Calculated properties

1. MgAg2MnO4 [P2/m, no. 10], under biaxial strain of -0.75% in the (001) plane: r²SCAN computed energy band gap 0.70 eV
2. MgLa3N [Pmmm]: HSE12s volume per atom 28.5 A^3/atom
3. Nb3Mo3PbGe [R3, no. 146]: LDA D(E) averaged from about 0.2 eV below to about 0.2 eV above E_F 0.456 states/eV per atom
4. CrCo7 [P4/mmm, no. 123], under biaxial strain of +1.5% in the (001) plane: PBEsol (remark: doubtful) a 4.974 Å, lattice parameter c 3.385 Å, D_calc 9.212 g/cm3, mean nearest-neighbour distance 2.440 Å, shortest bond length from Co to its first coordination sphere 2.438 Å, first-shell Co bond distance (max.) 2.491 Å
5. KLiNb2S6 [R3, no. 146]: PBEsol Debye temperature from elastic constants 233.7 K
6. stishovite (SiO2): AFQMC cohesive energy per atom 6.372 eV/atom [observed: cohesive energy = 1809.7 kJ/mol (stishovite, 298 K, enthalpy of atomisation from thermochemical data)]
7. BaHfAs2 [P6_3/mmc, no. 194]: HSE06 D(E) averaged from about 0.2 eV below to about 0.2 eV above E_F 0.094 states/eV per atom
8. Pb2Zn2SeTe3 [P-4m2], at 3 GPa: r²SCANh (remark: doubtful: the step to a band edge, which was taken from another method's bands, may not hold here) computed energy band gap 0.26 eV
9. InAl4As4Sb [I-4m2, no. 119]: DSH computed energy band gap 1.73 eV
10. LaAuAl [P-6m2]: SevenNet-0 (machine-learned potential) formation energy from the elements -0.73 eV/atom
11. TaNbCo4Al2 [P4/mmm, no. 123]: PBEsol formation energy from the elements -0.46 eV/atom
12. Ni3Co2 [Cmmm]: BEEF-vdW formation energy from the elements 0.07 eV/atom
13. Ga2B3N3P2 [I-4m2]: TM volume per atom 10.0 A^3/atom
14. Ta3Ni4 [I4/mmm], +2% uniaxial strain along [100]: TPSS D(E) averaged from about 0.2 eV below to about 0.2 eV above E_F 0.520 states/eV per atom
15. CrV2CN2 [Fmmm, no. 69], under biaxial strain of -0.5% in the (001) plane: BEEF-vdW D(E) averaged from about 0.4 eV below to about 0.4 eV above E_F 0.717 states/eV per atom, maximum spin magnetic moment on a single atom 1.462 μB
16. CO2 [Fm-3m, no. 225], external pressure of 4 GPa: BEEF-vdW D(E) averaged from about 0.2 eV below to about 0.2 eV above E_F 0.768 states/eV per atom, Fermi velocity averaged over the Fermi surface 3.638 10⁵ m/s, enthalpy difference with respect to the P42/mnm structure 3564 meV atom⁻¹
17. C2H8ClN5O [P-1, no. 2], under uniaxial strain of -3% in the [001] direction: r²SCAN+D4 harmonic mean of the directional hole effective masses 4.162 m₀, strain energy per atom 1.020 meV atom⁻¹, uniaxial tensile stress (negative in compression) -1.118 GPa
18. NbIr2Al3 [P4/mmm, no. 123]: rMS-RPBEl volume per atom 14.6 A^3/atom
19. AgCuAl2Te4 [I-4, no. 82]: PBEsol computed energy band gap 1.06 eV
20. alpha-Ga2O3 [R-3c]: GFN1-xTB (tight binding) volume per atom 10.4 A^3/atom [observed: Ga2O3 (C2/m): volume = 10.44 Å³/atom (273 K, diffraction)]
21. SmMn2Sn2 [I4/mmm, no. 139]: r²SCAN net spin moment 1.18 Bohr magnetons per atom
22. Ru2RhCo4Ni [P4/mmm, no. 123]: r²SCAN D(E) averaged from about 0.2 eV below to about 0.2 eV above E_F 0.922 states/eV per atom, spin polarisation in the vicinity of the Fermi level -43.45 %, maximum spin magnetic moment on a single atom 2.115 μB
23. Tl2Te5 [Cmc2_1, no. 36]: r²SCAN+rVV10 volume per atom 35.5 A^3/atom
24. RhSn2 [I4/mcm, no. 140], under biaxial strain of -1% in the (110) plane: r²SCAN D(E) averaged from about 0.2 eV below to about 0.2 eV above E_F 0.368 states/eV per atom, strain energy per atom 2.907 meV atom⁻¹, mean in-plane stress (negative in compression) -2.280 GPa